Measurements on TiN (Fm-3m) find a C44 of 163 GPa (cubic), a Poisson's ratio of 0.222 (ceramic, hot isostatically pressed at 180 MPa, about 99.3% dense, vibrating discs), a longitudinal speed of sound of 9.4 km/s (Brillouin scattering), a transverse speed of sound of 5.72 km/s (Brillouin scattering) and a Debye temperature of 636 K (B1, calorimetric, computed per mole of metal atoms only, low-temperature specific heat). vdW-DF-cx predicts that rock-salt TiN (space group Fm-3m) has an elastic constant C44 of 167.6 GPa, a Poisson's ratio (Hill average) of 0.222, a longitudinal speed of sound in a polycrystal of 10.09 km/s, a transverse speed of sound in a polycrystal of 6.033 km/s and an elastic Debye temperature of 940.5 K.

HSE06@PBE predicts that AgLi3H8N4 (space group I-4) has a theoretical band gap of 3.2 eV.

Experimentally, unstrained TiMn2 (P63/mmc) has a volume of 13.27 Å³/atom (diffraction). DFT-PBEsol gives C14 TiMn₂ (+2% biaxial strain in the (0001) plane) a volume of 12 Å³/atom.

In experiments on MoTe2 (P21/m), a = 6.328, b = 3.477 Å (1T' monoclinic, 300 K, monoclinic setting, neutron powder diffraction, on the paper's own axes) and the density is 7.67 g/cm³ (β, monoclinic). r2SCAN+D3(BJ) gives MoTe₂ (space group P2₁/m) a lattice constant a of 6.321 Å, a lattice constant b of 3.495 Å, a lattice constant c of 13.99 Å, a density of 7.556 g/cm³, a mean distance to the nearest neighbour of 2.733 Å and a β of the conventional cell of 92.89 °.

DFT-r2SCAN predicts that Ru₄BiP (space group P4mm) has an energy of formation of 0.2 eV/atom.

Experiment gives CaHI (P4/nmm) a volume of 24.70 Å³/atom (diffraction). WC predicts that CaHI (space group P63/mmc) has a volume of 21 Å³/atom.

DFT-PBEsol gives CsCu₂I₃ (space group Cmcm) a lowest optical phonon at the zone centre (negative if imaginary) of -37.26 cm⁻¹, a mean electronic relative permittivity of 4.660 and a long-wavelength refractive index (mean over directions) of 2.159.

DFT-PBE predicts that BiFe₂AlO₆ (space group R3) (-2.4% biaxial strain in the (0001) plane) has a net moment of 0.0 μB/atom.